## Mg3SSe2 in #156
rSCAN results
computed band gap E_g: 3.31 eV

## TiSnS4 in P-3m1, Cl substituting for S (next to 3 Sn), 25% Cl
PBE+D3(BJ) results
lattice parameter along the a axis: 3.559 Å
lattice parameter c: 11.67 Å
average nearest-neighbor distance at the 3-coordinate dopant site: 2.793 Å
ΔV/V (per-atom volumes): 4.438 %

## HfTiN2 in #12, (010) facet, film thickness 4.6 Å
r2SCAN results
density of states within about 0.2 eV of the Fermi energy: 0.614 states/eV per atom

## SrCaSbI in #123, (110) facet, film thickness 9.9 Å
HSE06+D4 results
computed direct band gap: 1.023 eV

## hexagonal diamond Si in #194, substitutional boron atom (B_Si), 1 of 36 replaced
GFN1-xTB (tight binding) results
computed widest gap in the density of states around E_F: 0.243 eV
computed ε(lowest unoccupied) − ε(highest occupied): 0.000 eV
observed: undoped Si (4-layer polytype, P63/mmc): band gap 1.2 eV (optical transmission)

## PbZnO2 in P4mm, sheet, 1 layer
r2SCAN+rVV10 results
remark: doubtful
E_vac − E_CBM: 2.19 eV

## Fe2CoNi in #123, (110) facet, film thickness 4.1 Å
WC results
work function Φ: 4.72 eV

## Sb3GaSeS3Te2, atomically thin sheet
HSE06 results
remark: doubtful
ionization potential (IP): 5.14 eV

## PtNiAl3 in #156
PBE results
density of states within about 0.2 eV of the Fermi energy: 0.217 states/eV per atom

## gray antimony (Sb), (10-11) facet, film thickness 10.8 Å
LDA results
remark: doubtful
density of states within about 0.2 eV of the Fermi energy: 0.092 states/eV per atom

## Na2MoO4 in I41/amd, N substituting for O, 1 in 16
r2SCAN results
substitution energy E_sub: 5.17 eV

## Fe2Ni3, (100) film, about 7 Å thick ({211} on the underlying cubic axes), with Pd for the outermost Ni
PBE results
net magnetic moment μ: 1.47 μB/atom

## Fe3Si in #225, (110) facet, film thickness 7.9 Å
PW91 results
remark: doubtful: it includes the strain energy of another functional's geometry
surface formation energy: 2.21 J/m^2

## HgS, (110) thin film, thickness t ≈ 12 Å
HSE06@PBE results
computed band gap E_g: 1.15 eV

## SnGeSi2O8 in #1, boron substitutional on silicon (B_Si) (site 2 of 2), 1 of 4 replaced
LDA results
remark: doubtful: it includes the strain energy of another functional's geometry
substitution energy E_sub: 3.52 eV

## Cu3Al4 in C2/m
r2SCAN results
density of states within about 0.4 eV of the Fermi energy: 0.331 states/eV per atom